Calculated properties

With GFN1-xTB (tight binding), we obtain for Ga4AlPAs4 in Cm (+2.25% biaxial strain in the (001) plane) an E(ε) − E(0) of 7.082 meV per atom and a ⟨σ∥⟩ (tension positive) of 2.140 GPa.
Experimentally, CaFe2O4 (Pnma) has an ordered moment of 4 μB (for Fe, 4.2 K). Calculations on calcium ferrite (CaFe2O4) with DFT (r2SCAN) yield a maximum local spin moment of 4.060 μ_B.
With Tersoff (force field), we obtain for wurtzite GaN in P63mc (+1.6% biaxial strain in the (10-10) plane) a wavenumber of the lowest-lying optical phonon at the Brillouin zone centre (negative if imaginary) of 154.4 cm-1.
Calculations on Sr2HfSnO6 in I4/m with DFT (PBEsol) yield a ΔEf of -2.88 eV per atom.
As measured, NaNiO2 (C2/m) has a = 5.321, b = 2.844, c = 5.582 Å (powder diffraction, on the paper's own axes) and a density of 4.72 g/cm³ (monoclinic low-temperature form). Calculations on O'3-NaNiO2 in C2/m with DFT (r2SCAN) yield an a-axis length of 5.325 Å, a unit-cell edge length b of 2.828 Å, a c-axis lattice parameter of 5.537 Å, a ρ of 4.843 g/cm^3, a ⟨dNN⟩ of 2.001 Å and a conventional unit-cell parameter β of 110.8 degrees.
With PBE0@PBE, we obtain for Cd2ZnCl6 in P-3m1 a theoretical energy band gap of 5.76 eV.
Calculations on MnCoF4 in Cmmm with DFT (PBE) yield a magnetic moment per atom of 0.33 μB per atom.
Calculations on manganous sulfide (MnS) in Cmc2_1 (+1.5% uniaxial deformation along [100]) with DFT (PBEsol) yield a magnetic moment per atom of 0.00 μB per atom.
With MACE-MPA-0+D3(BJ) (machine-learned potential), we obtain for GaAlAs2 in P3m1 a modulus of rigidity (Hill average) of 33.39 GPa, a Hill-averaged Young's modulus of 88.24 GPa, an elastic stiffness coefficient c11 of 130.1 GPa, an elastic stiffness coefficient c12 of 65.61 GPa, an elastic stiffness coefficient c13 of 46.93 GPa and an elastic stiffness coefficient c33 of 162.8 GPa.
In experiments on Si (diamond, Fd-3m) at ambient pressure, the highest zone-centre phonon is 521 cm⁻¹ (Raman scattering). With DFT (PBEsol), we obtain for BC8 elemental silicon (pressure: 3 GPa) (remark: without LO-TO splitting) a top zone-centre optical mode of 491 cm-1.
Calculations on CdMnTe2 in P4/mmm with DFT (PBEsol) (remark: not the ground state) yield a magnetic moment per atom of 1.19 μB per atom.
Calculations on Rb2Se3 in Cmc2_1 (-1.5% uniaxial deformation along [010]) with HSE06@PBE yield a theoretical energy band gap of 1.34 eV.
Calculations on Ba2SrTi3O9 in Cmmm (+1.2% uniaxial strain along [100]) with DFT (PBEsol) (remark: doubtful) yield a reciprocal of the direction-averaged inverse hole effective mass of 1.157 m_e.
Calculations on BaMgTi2O6 in R3m with DFT (PBEsol) yield a ΔEf of -2.97 eV per atom.
Calculations on a nanosheet of stannic selenide (SnSe2) (in-plane strain: +6%, biaxial) with hybrid DFT (HSE06) yield a theoretical energy band gap of 1.68 eV.
Calculations on LaRuSi in P4/nmm with DFT (r2SCAN) yield a D(E) averaged from about 0.2 eV below to about 0.2 eV above EF of 0.701 states/eV per atom.
With DFT (PBEsol), we obtain for SnGeO4 in P21/c (remark: without LO-TO splitting) a top zone-centre optical mode of 699 cm-1.
Calculations on In3PAs2 in Imm2 with GFN1-xTB (tight binding) yield a wavenumber of the lowest-lying optical phonon at the Brillouin zone centre (negative if imaginary) of 26.31 cm-1.
With DFT (PBEsol), we obtain for Ge3Hf3N8 in P-6 (-1% isotropic strain within the (0001) plane) an electron effective mass m* of 0.31 m_e.
Calculations on Fe6PtCu in P4/mmm with DFT (r2SCAN) yield a D(E) averaged from about 0.2 eV below to about 0.2 eV above EF of 0.847 states/eV per atom, a spin polarization P close to the Fermi level of -70.23 % and a maximum local spin moment of 2.999 μ_B.
With DFT (PBEsol), we obtain for YScN2 in P4/mmm an a-axis length of 3.315 Å, a c-axis lattice parameter of 4.674 Å, a ρ of 5.232 g/cm^3, a ⟨dNN⟩ of 2.337 Å, a shortest N nearest-neighbour distance of 2.337 Å and a distance from nitrogen to the furthest atom in its first coordination sphere of 2.344 Å.
Calculations on Fe3Ni in Fm-3m with DFT (r2SCAN) yield a D(E) averaged from about 0.2 eV below to about 0.2 eV above EF of 0.687 states/eV per atom, a mean magnitude of the group velocity on the Fermi surface of 3.369 10⁵ m/s, a spin polarization P close to the Fermi level of -62.37 % and a maximum local spin moment of 2.940 μ_B.
As measured, ZrO2 (P42/nmc) has a Poisson's ratio of 0.31 (298 K, partially stabilised with 3 mol% Y2O3). As measured, ZrO2 (phase not stated) has a longitudinal speed of sound of 7020 m/s (ceramic, sample density 5.70 g/cm3) and a transverse speed of sound of 3660 m/s (ceramic, sample density 5.70 g/cm3). With DFT (PBE), we obtain for t-zirconium(IV) oxide an elastic stiffness coefficient c33 of 253.0 GPa, an elastic stiffness coefficient c44 of 9.24 GPa, a Poisson's ratio from the Hill-averaged bulk and shear moduli of 0.368, a polycrystalline longitudinal sound velocity of 6.212 km/s, an isotropic aggregate VS of 2.842 km/s and a Debye temperature ΘD from the average sound velocity of 423.1 K.
Calculations on TaWRu3Co3 in P4mm (-1.5% isotropic strain within the (001) plane) with DFT (PBEsol) yield a D(E) averaged from about 0.2 eV below to about 0.2 eV above EF of 0.835 states/eV per atom, an E(ε) − E(0) of 7.938 meV per atom and a ⟨σ∥⟩ (tension positive) of -6.831 GPa.
Calculations on RbLuTi2O6 in Amm2 with DFT (PBEsol) yield a reciprocal of the direction-averaged inverse hole effective mass of 1.606 m_e.
In the lab, ZrRu (Pm-3m) shows a formation enthalpy of -137 kJ/mol (calorimetry). Calculations on CsCl-type ZrRu with PET-MAD-S 1.6 (machine-learned potential) yield a ΔEf of -0.73 eV per atom.
With DFT (r2SCAN), we obtain for Li2SbNbO6 in R-3 (+2% uniaxial deformation along [11-20]) a reciprocal of the direction-averaged inverse hole effective mass of 2.169 m_e.
Calculations on ScGaMgO4 in R3m with MACE-MPA-0 (machine-learned potential) yield a bulk modulus K of 153 GPa.
With DFT (LDA), we obtain for MgCdSn2O6 in Pmn2_1 (-0.75% isotropic strain within the (001) plane) a theoretical Eg (direct) of 1.495 eV.
Calculations on GaAl6Sb7 in I-4m2 with PET-OMat-S (machine-learned potential) (remark: without LO-TO splitting) yield a top zone-centre optical mode of 330 cm-1.
Calculations on titanium(III) orthophosphate (TiPO4) in Cmcm (+1% (010) biaxial strain, out-of-plane dimension fixed) with PBE+U (remark: doubtful) yield a D(E) averaged from about 0.4 eV below to about 0.4 eV above EF of 0.116 states/eV per atom.
With rev-vdW-DF2, we obtain for SnCl3 in P-31m an a-axis length of 6.561 Å, a c-axis lattice parameter of 5.847 Å, a ρ of 3.430 g/cm^3 and a ⟨dNN⟩ of 2.653 Å.